Task: estimate the PBEsol+DMFT result for a Ge-on-Co substitution (GeCo) in full-Heusler SnCo<sub>2</sub>Mn (25% Ge) (remark: doubtful: the cells may differ in a second way, such as a distortion that only some of them made, so their differences needn't come from the stated change).
Answer: largest lasting moment of a d shell in the paramagnet 3.158 μB and largest instantaneous moment of a d shell 3.381 μB

Task: estimate the HSE12s result for the Cd<sub>2</sub>MgS<sub>3</sub>(010) surface (space group Cmc2<sub>1</sub>) (3.5 Å film).
Answer: calculated band gap 3.60 eV

Task: estimate the DFT-PBEsol result for Ga<sub>5</sub>AlSi<sub>6</sub>P<sub>6</sub> (space group Cm) (remark: doubtful).
Answer: mean electron effective mass 0.33 m_e

Task: estimate the DFT-PBEsol result for the InNiMg(010) surface (space group Pnma) (6.4 Å film) (remark: doubtful).
Answer: density of states within about 0.2 eV of the Fermi level 0.711 states/eV per atom

Q: What does DFT-r2SCAN give for a neutral O vacancy defect (VO) (site 2 of 5) in UBaSi<sub>2</sub>O<sub>8</sub> (space group Cmcm) (24-atom cell) (remark: doubtful: differences from other cells or methods may come from unequal k-meshes, smearings or other settings)?
A: The largest spin moment on one atom is 1.582 μB.

Q: What does DFT-PBEsol give for a Si-on-Al substitution (SiAl) (site 1 of 3) in Al<sub>9</sub>Mg<sub>5</sub> (space group R-3m) (1 in 36)?
A: The density of states within about 0.4 eV of the Fermi level is 0.416 states/eV per atom.

Q: What does TASK give for the ordered Mg<sub>0.2</sub>Zn<sub>0.8</sub>O(010) surface (space group Immm) (6.4 Å film)?
A: The calculated band gap is 2.69 eV.
Measurements on Mg0.2Zn0.8O (wurtzite, P63mc) find a band gap of 3.58 eV (film, 300 K, UV-Vis transmittance and reflectance).

Task: estimate the DFT-HSE06 result for the LaLi<sub>3</sub>As<sub>2</sub>(10-10) surface (space group P-3m1) (11.2 Å film).
Answer: surface energy 1.14 J/m2